Tl<sub>2</sub>S<sub>5</sub> (thallium pentasulfide) (#12) by OFR2 => theoretical smallest direct gap 0.906 eV
C<sub>3</sub>H<sub>5</sub>ClN<sub>2</sub>S (#14) by rVV10 => theoretical smallest direct gap 3.881 eV
MgSc2SiO6 (P-6m2) by HSE06 => theoretical smallest direct gap 3.683 eV
AuBa<sub>2</sub>N (#166) by MS-B86bl => theoretical smallest direct gap 0.733 eV
Ti2PtSe6 (C2/m) by HISS (remark: doubtful) => theoretical smallest direct gap 0.502 eV
Ga<sub>4</sub>GeO<sub>4</sub> (#36), at the lattice parameters of Al<sub>4</sub>GeO<sub>4</sub> by HSE06 => theoretical smallest direct gap 3.344 eV
hexagonal beryllium nitride, biaxially strained by +3% in the (0001) plane, cell otherwise fixed by optB88-vdW => theoretical smallest direct gap 4.701 eV [lab value: Be3N2 (Ia-3): band gap 3.8 eV (film, ellipsometry)]
BaCaHP (#186) by DD-RSH-CAM => theoretical smallest direct gap 2.844 eV
chalcopyrite copper gallium sulfide (#122), under biaxial strain of -2.4% in the (110) plane by HSE06 => theoretical smallest direct gap 2.325 eV [lab value: unstrained CuGaS2 (chalcopyrite, I-42d): band gap 2.43 eV (direct)]
Zn<sub>2</sub>SnO<sub>4</sub> (zinc orthostannate) (#122), external pressure of 2.5 GPa by HSE06 => theoretical smallest direct gap 2.773 eV
Ba2LaNbO6 (C2/m) by HSE12 => theoretical smallest direct gap 5.175 eV
C<sub>8</sub>H<sub>8</sub>O<sub>2</sub>Te<sub>2</sub> (#2), under biaxial strain of +1% in the (001) plane by rev-vdW-DF2 => theoretical smallest direct gap 0.780 eV
cubic double perovskite BYNO by GW (G0W0 from PBEsol) => theoretical smallest direct gap 4.525 eV [lab value: band gap 3.8 eV (powder, diffuse reflectance)]
Rb<sub>3</sub>Te<sub>4</sub>V (#217), at the lattice parameters of K<sub>3</sub>VTe<sub>4</sub> by evGW@r2SCAN => theoretical smallest direct gap 2.739 eV
Be<sub>2</sub>P<sub>3</sub>SbSi<sub>2</sub> (#5), at the lattice parameters of Be<sub>2</sub>Si<sub>2</sub>P<sub>3</sub>As by HSE06 => theoretical smallest direct gap 1.302 eV
SiO<sub>2</sub> (silica) (#14), under biaxial strain of -2.25% in the (100) plane by PBEsol => theoretical smallest direct gap 5.653 eV [lab value: unstrained SiO2 (P42/mnm): optical gap 8.75 eV (single crystal, 290 K, optical absorption threshold)]